Simulation summary

When N3 Ta1 W2 in P6̄m2, hexagonal is calculated with DFT (PBEsol), the lattice constant a is 2.877 Å, the lattice constant c is 17.21 Å, the density is 15.89 g/cm³, the mean distance to the nearest neighbour is 2.183 Å, the shortest distance from N to its first shell of neighbours is 2.158 Å and the longest distance from N to its first shell of neighbours is 2.225 Å.
We ran DFT-LDA on Au1 Co1 La2 Sb4 in P4̄m2, tetragonal and found that its lattice constant a is 4.340 Å, its lattice constant c is 10.20 Å, its density is 8.826 g/cm³, its mean distance to the nearest neighbour is 2.913 Å, its shortest distance from Sb to its first shell of neighbours is 2.682 Å and its longest distance from Sb to its first shell of neighbours is 3.345 Å.
We ran DFT (PBEsol) on Cl6 Cu1 K2 La1 in Fm3̄m, cubic (2 GPa) and found that its lattice constant a is 10.20 Å, its density is 3.092 g/cm³ and its mean distance to the nearest neighbour is 2.675 Å.
We ran DFT (PBEsol) on Ag1 Bi1 Br6 Cs2 in Fm3̄m, cubic and found that its lattice constant a is 11.20 Å, its density is 5.024 g/cm³ and its mean distance to the nearest neighbour is 3.006 Å. As measured, it has a = 11.27 Å (cubic double perovskite, single crystal, single-crystal X-ray diffraction).
When Co1 Hf1 Ni1 Si2 in I4̄m2, tetragonal (ε_biax = -0.8% in the (001) plane) is calculated with r2SCAN meta-GGA, the lattice constant a is 3.659 Å, the lattice constant c is 9.746 Å, the density is 8.968 g/cm³, the mean distance to the nearest neighbour is 2.355 Å, the shortest distance from Si to its first shell of neighbours is 2.237 Å and the longest distance from Si to its first shell of neighbours is 2.300 Å.
When B1 Cd1 Fe1 O4 in Pnma, orthorhombic is calculated with PBE+U, the lattice constant a is 10.97 Å, the lattice constant b is 6.191 Å and the lattice constant c is 4.548 Å.
When Sr2Ca2Sb2O in Imm2 is calculated with DFT (PBEsol), the lattice constant a is 4.732 Å, the lattice constant b is 4.827 Å, the lattice constant c is 16.84 Å, the density is 4.446 g/cm³ and the mean distance to the nearest neighbour is 2.750 Å.
When orthorhombic LaTiO3 in Pnma (+1.5% biaxial strain in the (001) plane) is calculated with DFT (PBEsol), the lattice constant a is 5.664 Å, the lattice constant b is 7.952 Å, the lattice constant c is 5.424 Å, the density is 6.384 g/cm³, the mean distance to the nearest neighbour is 2.098 Å and the shortest distance from O to its first shell of neighbours is 2.004 Å. In the lab, LaTiO3 (orthorhombic perovskite, Pnma) shows a = 5.633, b = 5.617, c = 7.915 Å (300 K, Pbnm setting, x-ray diffraction, on the paper's own axes).